NaMgF3 (R-3c) was studied in r2SCAN0, where its theoretical band-gap energy equals 10.57 eV.
Within r2SCAN meta-GGA, CsLiCd5O6 (Cm, monoclinic) is found to have a net magnetization of 0.00 μB per atom.
Zr2TiO2Se4 (P-3m1, trigonal) was studied in the learned potential PET-MAD, at its own relaxed structure and not DFT's, where its MLIP-relaxed volume equals 20.29 Å^3/atom, its formation energy ΔEf predicted by a machine-learned interatomic potential (MLIP) for its own relaxed structure equals -2.174 eV atom⁻¹ and its ΔE_hull from MLFF-only structural relaxation equals 40 meV/atom.
HoS2 (P21/c, monoclinic) was studied in DFT (PBE), where its enthalpy of formation equals -1.72 eV atom⁻¹.
CuGaSi2P4 (I-42m, tetragonal) was studied in HSE06 hybrid DFT, where its theoretical lowest direct bandgap equals 1.26 eV.
NdCuS2 (P21/c, monoclinic) was studied in r2SCAN meta-GGA, where its modulus of rigidity (G) equals 42 GPa and its Young modulus equals 108 GPa.
Rb4Te (Pm-3m, cubic) was studied in DFT (PBE), where its net magnetization equals 0.00 μB per atom.
Within r2SCAN meta-GGA, K2MnAs (P4/nmm) is found to have a site magnetic moment (max.) of 4.02 μ_B, a magnetisation μ0M of 0.00 T, an absolute DOS spin polarization at EF of 0.0 % and an energetic preference for ferromagnetism over the lowest-lying alternative ordering of -309 meV per magnetic atom.
Within DFT (PBE), LiMn2F6 (P42/mnm, tetragonal) is found to have a theoretical band-gap energy of 0.00 eV.
NaPbLaF6 (P3, trigonal) was studied in r2SCAN+rVV10, where its ρ equals 6.27 g/cm3, its energy relative to competing phases equals -5 meV/atom and its cohesive energy of the solid equals 5.09 eV atom⁻¹.
NaHg2O2I (Cccm, orthorhombic) was studied in r2SCAN+rVV10, where its enthalpy of formation equals -0.84 eV atom⁻¹.
Within r2SCAN meta-GGA, IrSeI (F-43m, cubic) is found to have a net magnetization of 0.00 μB per atom.
RbRuCl6 (C2/c, monoclinic) was studied in r2SCAN+rVV10, where its theoretical lowest direct bandgap equals 0.94 eV.
MnRhP (P-62m) was studied in r2SCAN meta-GGA, where its volume equals 13.4 Å^3/atom.
Ba2Be2SnO6 (R-3m) was studied in r2SCAN meta-GGA, where its volume equals 13.2 Å^3/atom.
sodium hydroxide (P21/c, monoclinic) was studied in r2SCAN+rVV10, where its modulus of rigidity (G) equals 21 GPa and its Young modulus equals 53 GPa.
Hg2GeSe4 (I-4, tetragonal) was studied in HSEsol, where its net magnetization equals 0.00 μB per atom.
Experiment gives Pd3Sn (Pm-3m) a volume of 15.61 Å³/atom (diffraction). Within BEEF-vdW, Pd3Sn (Pm-3m) is found to have a volume of 16.9 Å^3/atom.
Within DFT (PBE), CsFeCrO4 (P63, hexagonal) is found to have a net magnetization of 0.43 μB per atom.
AgCrP2Se6 (P-31c, trigonal) was studied in r2SCAN+rVV10 (remark: the magnetic order is undecided), where its net magnetization equals 0.30 μB per atom.
Within r2SCAN+rVV10, Ra2AgSb (Fm-3m, cubic) is found to have a ρ of 7.44 g/cm3, an energy relative to competing phases of 47 meV/atom and a cohesive energy of the solid of 3.08 eV atom⁻¹.
Within r2SCAN+rVV10, Mg9Bi8 (R3m) is found to have a net magnetization of 0.00 μB per atom.
Cs2I3 (P-3m1, trigonal) was studied in r2SCAN+rVV10, where its ρ equals 3.62 g/cm3, its energy relative to competing phases equals 103 meV/atom and its cohesive energy of the solid equals 2.54 eV atom⁻¹.
Within r2SCAN meta-GGA, ScNb3S6 (P6322, hexagonal) is found to have a K0 of 94 GPa.